Calculated properties

When Mg₂Pb₂SSe₃ (space group P4mm) (under 6 GPa pressure) is calculated with mTASK, the hole mass (harmonic mean over directions) is 0.282 m_e.
We ran PBEsol on NiCrF₆ (space group R3̄) (-3% equibiaxial strain in (0001)) and found that its volume is 11 Å³/atom.
We ran SevenNet-l3i5 (machine-learned potential) on Al₂Ga₄N₅P (space group Cm) and found that its volume is 13 Å³/atom.
When CdPb₂H₆ (space group I4/mmm) is calculated with HSE06 (remark: doubtful: it includes the strain energy of another functional's geometry), the energy of formation is 0.5 eV/atom.
Measurements on unstrained Zn2PN3 (Cmc21) find a band gap of 3.8 eV (powder, 295 K, diffuse reflectance). We ran GLLB-SC on wurtzite-derived Zn₂PN₃ (ε_[100] = +2.4%, uniaxial) and found that its computed band gap is 4.1 eV.
We ran r2SCAN+rVV10 on AuNCO (space group Pm) and found that its mean electron mass is 0.55 m_e.
We ran rev-vdW-DF2 on VHf₂Se₄Te₂ (space group P3m1) and found that its net moment is 0.1 μB/atom.
We ran HSE06 on PbSnCdMgS₄ (space group I4̄) and found that its computed band gap is 1.5 eV.
When In3Ga2N2Sb3 (space group C2) is calculated with PET-MAD-S 1.6 (machine-learned potential), the volume is 23 Å³/atom.
We ran PBEsol on Al₂Ge₂O₇ (space group C2/m) (under 9 GPa pressure) and found that its mean electron mass is 0.36 m_e.
When In₄HgPd (space group P4/mmm) is calculated with HSE06, the computed band gap is 0.0 eV.
When NbCsCl₃ (space group P6₃/mmc) is calculated with PET-OMat-S (machine-learned potential), the energy of formation is -1.6 eV/atom.
We ran r2SCAN on PtSbS (space group P2₁3) (under 6 GPa pressure) (remark: doubtful) and found that its refractive index at 589 nm is 3.176, its extinction coefficient at 589 nm is 1.331 and its refractive index at 193 nm is 1.949.
We ran PET-MAD-S 1.6 (machine-learned potential) on Al₈Ru₂W (space group C2/m) and found that its shear modulus (Hill average) is 75.46 GPa, its Young's modulus (Hill average) is 192.7 GPa, its Poisson's ratio (Hill average) is 0.277, its longitudinal speed of sound in a polycrystal is 6.227 km/s, its transverse speed of sound in a polycrystal is 3.458 km/s and its elastic Debye temperature is 471.4 K.
When Y₅CsS₈ (space group C2/m) is calculated with HSE06, the computed smallest direct gap is 3.268 eV.
We ran PBEsol on delafossite CuAlO2 (space group R-3m) (+2% uniaxial strain along [1-100]) and found that its energy relative to the unstrained cell is 2.893 meV/atom and its uniaxial stress, positive in tension is 5.185 GPa.
When CO2 (Pa-3) at ambient pressure is measured, the volume is 14.82 Å³/atom (150 K, diffraction). When CO2-III (space group Cmce) (at 2 GPa) is calculated with r2SCAN+D4, the volume is 12 Å³/atom.
We ran LDA (VWN) on NiFe₃ (space group P2/m) (ε_[100] = -1%, uniaxial) and found that its density of states within about 0.2 eV of the Fermi level is 1.220 states/eV per atom, its mean Fermi velocity is 2.472 10⁵ m/s, its spin polarisation near the Fermi level is -23.49 % and its largest spin moment on one atom is 2.347 μB.
When ordered In₀.₇₅Al₀.₂₅B₂ (space group P6/mmm) is calculated with PBEsol, the energy of formation is 0.4 eV/atom.
As measured, unstrained YN (Fm-3m) has a smallest direct gap of 1.45 eV (powder, optical absorption edge). When B1 YN (-0.8% equibiaxial strain in (110)) is calculated with GW (G₀W₀@r2SCAN), the computed smallest direct gap is 1.182 eV.
In experiments on Ni4W (I4/m), the volume is 11.67 Å³/atom (diffraction). We ran r2SCAN on D1a Ni₄W and found that its volume is 11 Å³/atom.
We ran PBEsol on Ni₈IrCoNb₂ (space group P4̄m2) (ε_[100] = +1.6%, uniaxial) and found that its volume is 12 Å³/atom.
We ran LDA on Ti₆Sb₂O (space group C2/m) (remark: doubtful: it includes the strain energy of another functional's geometry) and found that its energy of formation is -1.0 eV/atom.
We ran PBEsol on AlW₂VC₂ (space group P6₃/mmc) and found that its energy of formation is -0.2 eV/atom.
We ran optB88-vdW on Mn₃Cr₂V (space group P4/mmm) (under +1.12% shear between [001] and [110]) and found that its computed band gap is 0.0 eV.
In the lab, C6H4S4 (P21/c) at ambient pressure shows a volume of 14.38 Å³/atom (290 K, diffraction). We ran r2SCAN+D3(BJ) on alpha-tetrathiafulvalene (C6H4S4) (space group P21/c) (at 1 GPa) and found that its volume is 13 Å³/atom.
We ran r2SCAN on Al₂PtIrMg₄ (space group P6̄m2) (-1% equibiaxial strain in (0001)) and found that its strain normal to the (0001) plane is 0.740 %.
When Ga4B3N7 (space group R3m) is calculated with r2SCAN, the elastic Debye temperature is 662.6 K.
When Sc2Si4O11 (space group P-1) is calculated with LDA, the mean electron mass is 1.60 m_e.
Measurements on Co2MnGe (Fm-3m) find a saturation moment per atom of 1.278 μB (saturation magnetisation). When Co₂MnGe (space group Fm3̄m) is calculated with PBEsol+SOC, the net moment is 1.2 μB/atom.
We ran r2SCAN on Ir2AgCu3Al2 (space group R3m) (-2% biaxial strain in the (0001) plane) and found that its computed band gap is 0.0 eV.
When SnPd₅ (space group Pmmn) is calculated with revTPSS, the density of states within about 0.4 eV of the Fermi level is 0.763 states/eV per atom.